Within PBE, NaCl-type BaTe is found to have a theoretical largest energy gap near the Fermi level of 1.599 eV and a theoretical occupied-unoccupied gap of 1.599 eV.

In the lab, the (110) surface of Ga1 P1 (F-43m) shows an ionisation energy of 6.01 eV ((110) face). the (110) Ga1 P1 surface (15.6 Å slab) was studied in MS2, where its VBM depth below vacuum equals 5.58 eV.

Within PBE, Al1 As3 Ga1 In2 P1 (space group Pmm2, no. 25) is found to have an average distance between P and its 4 nearest neighbours of 2.510 Å.

Na3BSe3 (space group C2/c) was studied in r2SCAN+D3(BJ), where its effective mass of electrons equals 1.53 m₀.

Ga4 S2 Se1 Te1 (space group Cm, no. 8) was studied in MACE-MPA-0+D3(BJ) (machine-learned potential), where its G_VRH equals 19.79 GPa, its polycrystalline Young's modulus (Hill) equals 49.37 GPa and its Poisson's ratio (Voigt–Reuss–Hill average) equals 0.247.

Within LDA, the (100) Al8 Co3 surface (space group C2/m, no. 12) (4.0 Å slab) is found to have a surface energy σ of 1.72 J/m^2.

A nanosheet of Hf1 S3 Se1 Zr1 was studied in PET-OMAD-S (machine-learned potential), where its ΔE_mix vs. isostructural 2D HfZrSe4 and 2D HfZrS4 equals 0.181 meV/atom.

In the lab, N4 Sn3 (γ, spinel, Fd-3m) shows a band gap of 1.55 eV. N4 Sn3 (space group I-43d, no. 220) was studied in optB88-vdW, where its theoretical bandgap equals 0.45 eV.

Vac_Sc^× in ordered Sc0.5Al0.5N (space group P3m1, no. 156) (36-site supercell, all Δμ = 0 relative to the elemental phases) was studied in LDA, where its E_form equals 10.72 eV.

the (001) orthorhombic PdSi surface (12.2 Å slab) was studied in r2SCAN+rVV10+SOC, where its WF equals 4.69 eV.

Within PBE, the (110) Ge1 Si1 W1 surface (space group I4mm, no. 107) (4.6 Å slab) is found to have an electronic DOS in a window of about ±0.2 eV centered on the Fermi energy of 0.886 states/eV per atom.

HfMoNi2Si8 (space group P2/m) was studied in PBE (remark: doubtful: it includes the strain energy of another functional's geometry), where its ΔHf equals -0.23 eV atom⁻¹.

The (10-10) surface of MgAl (space group R-3m) (3.5 Å film) was studied in PBEsol (remark: doubtful), where its electronic DOS in a window of about ±0.2 eV centered on the Fermi energy equals 0.616 states/eV per atom.

Within SevenNet-0 (machine-learned potential), Fe4Ni (space group Fmmm) (remark: without LO-TO splitting) is found to have an ω_max(Γ) of 269 1/cm.

Within PBEsol, Al2 As1 In2 Sb3 (space group Cmm2, no. 35) is found to have a ΔHf of -0.12 eV atom⁻¹.

In1 S2 Se2 Ta1 (space group P2_1/c, no. 14) was studied in PBE (remark: doubtful: it includes the strain energy of another functional's geometry), where its ΔHf equals -0.45 eV atom⁻¹.